First-principles data

Task: estimate the r2SCAN+U+rVV10 result for Cu2U3O8(CO3)2(OH)2·4H2O (P-1).
Answer: avg. spin mag. moment per Cu (own + induced) 1 μB

Q: What does r2SCAN+rVV10 give for tantalum ditelluride (TaTe2) (Pnma)?
A: The plasma frequency is 2.57 eV, the rms Fermi velocity ⟨v_F²⟩^(1/2) is 3.85 ×10⁵ m/s, the ρ_0 × λ is 30.6 ×10⁻¹⁶ Ω m², the lowest plasma frequency ω_p is 1.57 eV, the ω_p,max is 3.85 eV and the product of resistivity and electron mean free path along the most favourable axis is 13.8 ×10⁻¹⁶ Ω m².
In experiments on TaTe2 (C2/m), the plasma energy is 2.83 eV (in the basal plane, 300 K, ab-plane reflectance).

Task: estimate the DFT (r2SCAN) result for CuCd(AsO4)(OH) (Pnma).
Answer: cell volume per atom 11 Å³ per atom

Q: What does DFT (r2SCAN) give for Ti4Mn3Ru (P4/mmm)?
A: The E_f is -0.3 eV per atom.